{"formula": "Tl2Ag5O6", "sg": "P-31m", "xc": "r2SCAN meta-GGA", "density [g/cm³]": 8.91, "energy above competing phases [meV/atom]": 20, "cohesive energy [eV/atom]": 3.11, "states at Fermi level [per eV per atom]": 0.58}
{"formula": "Zn2PtO4", "sg": "P4122", "case": "(001) surface", "xc": "r2SCAN meta-GGA", "surface energy [J/m²]": 1.51}
{"formula": "rhombohedral CaMgS2", "sg": "R-3m", "xc": "HSE06 hybrid DFT", "calculated least direct gap [eV]": 4.75}
{"formula": "hexagonal GaAl2N3", "sg": "P6_1", "xc": "a fit to the RPA's screening (on r2SCAN's bands)", "inverse range of the screening [Å⁻¹]": 1.39}
{"formula": "monoclinic NaSr5Zn6O12", "sg": "P2_1", "xc": "r2SCAN meta-GGA", "remark": "the magnetic order is undecided", "net magnetic moment [μB per atom]": 0.04}
{"formula": "orthorhombic Li4AgGaAs2Se", "sg": "Cccm", "xc": "HSE06 hybrid DFT", "calculated least direct gap [eV]": 1.59, "calculated band gap with spin-orbit coupling [eV]": 1.43, "density [g/cm³]": 4.31, "energy above competing phases [meV/atom]": 48}
{"formula": "triclinic Sr16Bi8Sc7RhO48", "sg": "P-1", "xc": "r2SCANh", "volume [Å³ per atom]": 13.6}
{"formula": "orthorhombic NiOsIr", "sg": "Imm2", "xc": "r2SCAN meta-GGA", "net magnetic moment [μB per atom]": 0.00}
{"formula": "orthorhombic Li6Ba8Mg2NF23", "sg": "Immm", "xc": "HSE06 hybrid DFT", "calculated band gap [eV]": 3.84}
{"formula": "tetragonal Ag2MgSiSe4 (101)", "sg": "I-4", "xc": "r2SCAN+rVV10", "surface energy [J/m²]": 0.49}
{"formula": "tetragonal Ni4Zn2AlGe", "sg": "P4/mmm", "xc": "DFT (PBEsol)", "density [g/cm³]": 8.28, "energy above competing phases [meV/atom]": 16, "states at Fermi level [per eV per atom]": 0.50}
{"formula": "orthorhombic ThMo4Ge2", "sg": "Pnnm", "xc": "r2SCAN meta-GGA", "bulk modulus [GPa]": 177}
{"formula": "tetragonal MgPd5Si (001)", "sg": "P4/mmm", "xc": "RPBE", "adsorption energy of H by RPBE [eV]": -0.26}
{"formula": "Li5BiMgSn5O16", "sg": "C2221", "xc": "r2SCAN meta-GGA", "formation energy [eV per atom]": -1.93}
{"formula": "triclinic CaY7Si3O16(AsO4)", "sg": "P1", "case": "(11-1) facet", "xc": "r2SCAN meta-GGA", "surface energy [J/m²]": 1.04}
{"formula": "AcWN3", "sg": "R3m", "case": "(11-20) surface", "xc": "r2SCAN meta-GGA", "surface energy [J/m²]": 1.40}
{"formula": "monoclinic ordered Sn0.5Ge0.5Te", "sg": "P2_1/c", "xc": "r2SCAN+rVV10", "net magnetic moment [μB per atom]": 0.00}
{"formula": "monoclinic Li2LaSiN3", "sg": "C2/m", "xc": "r2SCAN meta-GGA", "density [g/cm³]": 3.75, "energy above competing phases [meV/atom]": 142, "cohesive energy [eV/atom]": 4.85}
{"formula": "Ti4Si3As5", "sg": "P-42m", "case": "(001) surface", "xc": "r2SCAN meta-GGA", "work function [eV]": 5.10}
{"formula": "orthorhombic Cs2AgVSe4", "sg": "Fddd", "xc": "r2SCAN+rVV10", "density [g/cm³]": 4.64, "energy above competing phases [meV/atom]": -25, "cohesive energy [eV/atom]": 3.61}
{"formula": "Ir3Si", "sg": "I4/mcm", "case": "(103) surface", "xc": "r2SCAN meta-GGA", "surface energy [J/m²]": 2.75}
{"formula": "rhombohedral Mg32TeSe25S6", "sg": "R3m", "xc": "r2SCAN meta-GGA", "shear modulus [GPa]": 47, "Young's modulus [GPa]": 115}
{"formula": "trippkeite (copper(II) metaarsenite)", "xc": "r2SCAN+U+rVV10", "volume [Å³ per atom]": 14.4, "expt.": "volume 14.65 Å³/atom (diffraction)"}
{"formula": "orthorhombic K5SbH3I", "sg": "Pmc2_1", "xc": "r2SCAN+rVV10", "density [g/cm³]": 2.50, "energy above competing phases [meV/atom]": 22, "cohesive energy [eV/atom]": 2.22}